First-principles data

Compound	Symmetry	Case	Theory	Remark	Result	expt.
TiGe2O6	No. 162	-	MACE-MPA-0 (machine-learned potential)	-	volume per atom 10 Å^3/atom	-
PtAsS	No. 198	-	PET-MAD-S 1.6 (machine-learned potential)	-	formation energy from the elements -0.5 eV per atom	-
Ga6IrTeSe	No. 190	-	PET-MAD-S 1.6 (machine-learned potential)	-	formation energy from the elements -0.1 eV per atom	-
NaHoO2	No. 166	-	DFT (PBEsol)	-	stiffness matrix element C44 35.61 GPa; maximum atom-resolved spin moment 3.848 Bohr magnetons; isotropic Poisson ratio (VRH) 0.239; v_L (polycrystal) 4.880 km s⁻¹; aggregate shear-wave velocity V_S 2.860 km s⁻¹; θ_D^el 396.1 K	-
Fe6Al2O	No. 225	-	DFT (PBEsol)	doubtful: the cell is unstable against strain in DFT	stiffness matrix element C11 31.82 GPa; stiffness matrix element C12 139.8 GPa; stiffness matrix element C44 82.44 GPa	-
ScIr2Hf	No. 225	-	SCAN	-	volume per atom 17 Å^3/atom	-
C4H9Cl2F3O3PSSb	No. 14	-	HISS+SOC	-	computed minimum direct band gap 5.610 eV; hole effective mass m_h* harmonically averaged over directions 3.527 mₑ	-
Zn7Se6Te	No. 160	-	MACE-MPA-0 (machine-learned potential)	-	volume per atom 25 Å^3/atom	-
C28H12F4N4O2S2	No. 2	-	HSEsol	doubtful	hole effective mass m_h* harmonically averaged over directions 2.334 mₑ	-
Sr3B2O6	R-3c	-	MS1	-	formation energy from the elements -3.0 eV per atom	-
PbGeO4	No. 65	-	DFT-LDA	-	volume per atom 11 Å^3/atom	-
Ca2HfGeO6	I4/m	-	DFT (PBEsol)	-	optical absorption threshold at 10 per micron 5.257 eV; R(589 nm) 12.91 %; n(589 nm) 2.122; k (589 nm) 0.000	-
CsNaBr2	No. 129	biaxial ε_∥ = -0.75%, (001) plane	HSE06 hybrid DFT	-	average electron effective mass 0.37 mₑ	-
MgHg3Se2Te2	No. 35	-	r2SCAN meta-GGA	-	optical absorption threshold at 10 per micron 1.776 eV; R(589 nm) 33.57 %; n(589 nm) 3.350; n(193 nm) 2.106; k (193 nm) 1.919	-
Fe5Si2Ge	I4/mmm	-	r2SCAN meta-GGA	-	density of states N(E) averaged over approximately E_F ± 0.2 eV 0.410 states/eV per atom; spin polarization around the Fermi energy 94.28 %; maximum atom-resolved spin moment 2.806 Bohr magnetons	-
MgZnSi2O6	No. 156	-	r2SCAN meta-GGA	-	formation energy from the elements -2.2 eV per atom	-
V3Co7	C2/m	+0.5% biaxial strain in the (100) plane	MEAM (force field)	-	strain energy 0.460 meV per atom; average in-plane stress (tensile positive) 1.308 GPa	-
MnAg5Al	P4/mmm	-	TM	-	density of states N(E) averaged over approximately E_F ± 0.4 eV 0.412 states/eV per atom; maximum atom-resolved spin moment 4.141 Bohr magnetons	-
Ag3CuS2	No. 88	biaxial ε_∥ = +1.6%, (001) plane	DD-r2SCANH	-	computed minimum direct band gap 2.013 eV; median energy of optical excitations 4.897 eV	Ag3CuS2 (I41/amd): optical gap = 1.05 eV (at room temperature, by diffuse reflectance, on a powder)
MoMnRuZn	No. 216	same cell size and shape as MoMnFeZn	DFT (PBEsol)	-	magnetization M 0.2 Bohr magnetons per atom	-
Cd6HgTe7	No. 160	-	MACE-MPA-0 (machine-learned potential)	without LO-TO splitting	highest Γ-point phonon frequency 151 cm^-1	-
R-Nb2O5	-	biaxial ε_∥ = +2%, (010) plane	DFT (PBEsol)	-	computed energy band gap 2.3 eV	unstrained Nb2O5 (amorphous): band gap = 3.4 eV
NaSbO2	No. 15	-	DFT (PBEsol)	-	B_0 41 GPa	-
PuCoC2	Amm2	+2.25% biaxial strain in the (001) plane, other dimensions held	PBEsol+SOC	-	density of states N(E) averaged over approximately E_F ± 0.2 eV 1.460 states/eV per atom; maximum atom-resolved spin moment 4.375 Bohr magnetons; maximum absolute site-resolved orbital moment m_orb 2.583 Bohr magnetons	-